DFT results

When Cd2Si2AsP3 (C2) is calculated with r²SCAN, the average volume per atom is 21.9 A^3/atom.
When C4H2N5NaO (P21/c) is calculated with r²SCAN+rVV10, the average volume per atom is 13.3 A^3/atom. When C4H2N5NaO (P21/c) is measured, the volume is 13.81 Å³/atom (200 K, diffraction).
We ran r²SCAN on a random alloy of Zr0.25Mg0.75 (P63/mmc) and found that its average volume per atom is 22.5 A^3/atom.
When La3CuSnSe7 (P63, hexagonal) is calculated with r²SCAN+rVV10, the average volume per atom is 26.2 A^3/atom.